r²SCAN+rVV10 run on In2SbAs [P-4m2] finished: volume = 31.4 Å³ per atom
SevenNet-l3i5 (machine-learned potential) run on Cd4HgZnSe3Te3 [Cm, no. 8] finished: volume = 32.1 Å³ per atom
r2SCAN meta-GGA run on Li(1 1 0) surface [Im-3m, no. 229], t_film = 9.7 Å finished: work function = 3.28 eV [experiment: Li (bcc, Im-3m): work function 2.93 eV (298 K)]
DFT (PBE) run on LiCuO [Cmme] finished: lattice constant a = 5.682 Å, lattice constant b = 6.097 Å, lattice constant c = 4.413 Å
vdW-DF-C09 run on TaWMoP3 [Cm, no. 8], carbon dopant on a phosphorus site (C_P) (next to 1 Mo, 3 Ta and 2 W), doped with 16.7% carbon finished: density of states within about 0.4 eV of the Fermi level = 0.372 states/eV per atom
rev-vdW-DF2 run on CrSiTe3 [R-3], sheet, 2 layers finished: ionization potential = 5.18 eV
rVV10 run on L10 CoPt finished: density of states within about 0.2 eV of the Fermi level = 1.110 states/eV per atom, mean Fermi velocity = 3.876 10⁵ m/s, spin polarisation near the Fermi level = -62.37 %, largest spin moment on one atom = 1.850 μB [experiment: ordered moment 1.7 μB (for Co, on a powder)]
DFT (PBE) run on TiSi(0 1 0) surface [Cmmm, no. 65], t_film = 8.4 Å finished: mean distance to the nearest neighbour = 2.634 Å, distance between the film's outermost nuclei = 6.283 Å, shortest distance between two atoms = 2.633 Å
DFT (PBEsol) run on CaFeSi2O6 [C2/c], N substituting for O (site 1 of 3), 4.17% N finished: calculated gap between filled and empty levels = 0.127 eV
DFT (PBE) run on MoSTe, sheet finished: calculated band gap = 1.00 eV
DFT (PBE) run on Pt2Pd2Se4TeS3, sheet finished: mean electron mass = 1.33 electron masses
DFT-LDA run on CdHg2Zn2Te5 [Imm2], neutral Hg interstitial, 30-atom cell finished: calculated gap between filled and empty levels = 0.000 eV
DFT (PBE) run on PdAu, (11-20) film, about 7 Å thick ({110} on the underlying cubic axes), with Ni for the outermost Pd finished: net moment = 0.22 μB per atom
rSCAN run on Ge3N4 [P31c], neutral Ge vacancy (site 2 of 2), 28-atom cell, N-rich (remark: doubtful: it includes the strain energy of another functional's geometry) finished: defect formation energy = 8.88 eV
PBE+D4 run on LiAsSe2(1 1 0) surface [C2/m, no. 12], t_film = 16.2 Å (remark: doubtful: it includes the strain energy of another functional's geometry) finished: surface energy = 0.28 J/m²
DFT (PBEsol) run on rosiaite-type PbSb2O6 finished: elastic constant C44 = 41.79 GPa, Poisson's ratio (Hill average) = 0.316, longitudinal speed of sound in a polycrystal = 4.910 km/s, transverse speed of sound in a polycrystal = 2.546 km/s, elastic Debye temperature = 344.3 K
MACE-MPA-0 (machine-learned potential) run on GaScPN [I-4m2, no. 119] finished: volume = 14.6 Å³ per atom
SevenNet-l3i5+D3(BJ) (machine-learned potential) run on Hf2PS2Cl [Pm, no. 6], 2D slab, 4L finished: cleavage energy = 0.39 J/m²
DFT-LDA run on Al3Zn(1 1 1) surface [Pm-3m, no. 221], t_film = 11.6 Å (remark: doubtful) finished: density of states within about 0.2 eV of the Fermi level = 0.440 states/eV per atom
PBE+D3(BJ) run on SbNbS4 [P-6m2, no. 187] finished: lattice constant a = 3.410 Å, lattice constant c = 12.01 Å
DFT (PBE) run on HfZrTi2VN5 [Imm2] finished: density of states within about 0.4 eV of the Fermi level = 0.482 states/eV per atom, spin polarisation near the Fermi level = 14.85 %, largest spin moment on one atom = 1.113 μB
DFT (PBE) run on PtPdSi(1 0 0) surface [I-4m2, no. 119], t_film = 8.1 Å finished: work function = 4.98 eV
DFT-LDA run on 2H-SiC [P63mc, no. 186], nitrogen dopant on a carbon site (N_C), 1 in every 18 substituted finished: substitution energy = -0.18 eV
DFT (PBE) run on quartz (SiO2) [P3121, no. 152], (0001) surface, t_film = 7.4 Å finished: calculated smallest direct gap = 3.518 eV [experiment: bulk SiO2 (P42/mnm): optical gap 8.75 eV (single crystal, 290 K, optical absorption threshold)]
PET-OMAD-S (machine-learned potential) run on AuTlSe2(1 0 0) surface [I-4m2, no. 119], t_film = 5.5 Å (remark: doubtful: the cells may differ in a second way, such as a distortion that only some of them made, so their differences needn't come from the stated change) finished: surface energy = 0.19 J/m²
PET-OMat-S (machine-learned potential) run on WC-type VN finished: energy of formation = -1.23 eV per atom [experiment: VN (Fm-3m): formation enthalpy -217.2 kJ/mol, or -1.126 eV/atom (298 K)]
PBEsol+D3(BJ) run on In2AlPAs2(0 1 0) surface [Cm, no. 8], t_film = 6.3 Å (remark: doubtful: it includes the strain energy of another functional's geometry) finished: surface energy = 0.97 J/m²
DFT (PBEsol) run on MgB2Si2 [Pnnm, no. 58], nitrogen dopant on a silicon site (N_Si), doped with 25% nitrogen finished: lattice constant a = 5.331 Å, lattice constant b = 7.411 Å, lattice constant c = 3.075 Å, mean distance from the doped site to its 3 nearest neighbours = 1.635 Å, change in volume per atom = -10.56 %
DFT (PBE) run on ordered InP0.5As0.5 [P3m1, no. 156] finished: energy of formation = -0.24 eV per atom
DFT (PBEsol) run on Hg2ZnSTe2(0 1 0) surface [Imm2, no. 44], t_film = 8.8 Å finished: ionization potential = 4.87 eV
PW91 run on RuCoNi [P3m1, no. 156], gold dopant on a ruthenium site (Au_Ru), doped with 25% gold finished: density of states within about 0.4 eV of the Fermi level = 1.388 states/eV per atom, spin polarisation near the Fermi level = -34.78 %, net spin moment of the cell = 10.06 μB, largest spin moment on one atom = 1.787 μB
MACE-MPA-0+D3(BJ) (machine-learned potential) run on chalcopyrite LiInTe2 finished: volume = 31.6 Å³ per atom